As measured, MgTe (F-43m) has a band gap of 3.4 eV (zincblende, direct, low temperature). Within HSE06, zinc-blende MgTe is found to have a computed smallest direct gap of 3.091 eV.

Within GGA-PBE, PdAu₂Bi (space group P3m1, trigonal) (8 GPa) is found to have a density of states within about 0.2 eV of the Fermi level of 0.347 states/eV per atom.

2H-WSe2 (space group P63/mmc) (-1% uniaxial strain along [1-100]) was studied in GFN1-xTB (tight binding) (remark: doubtful), where its electron effective mass equals 0.55 electron masses.

Within LDA, GaAlNP (space group R3m, rhombohedral) (remark: without LO-TO splitting) is found to have a highest zone-center phonon of 675 cm⁻¹.

eta2-AlCu (space group C2/m) (started as C2/m) was studied in MACE-MPA-0 (machine-learned potential), where its energy relative to the P-1 structure equals 0.00 meV/atom.

Measurements on CdAg (Pm-3m) find a volume of 18.46 Å³/atom (diffraction). Within r2SCAN+rVV10, β′-CdAg is found to have a volume of 18.4 Å³ per atom.

Within GGA-PBE, GaAlP2 (space group Pmc21) (+2.25% shear strain between [010] and [001]) is found to have a mean distance to the nearest neighbour of 2.377 Å, a shortest distance from Ga to its first shell of neighbours of 2.377 Å and a longest distance from Ga to its first shell of neighbours of 2.394 Å.

BaInCoO₄ (space group P2₁2₁2₁, orthorhombic) was studied in PBE+U, where its formation energy equals -2.00 eV per atom.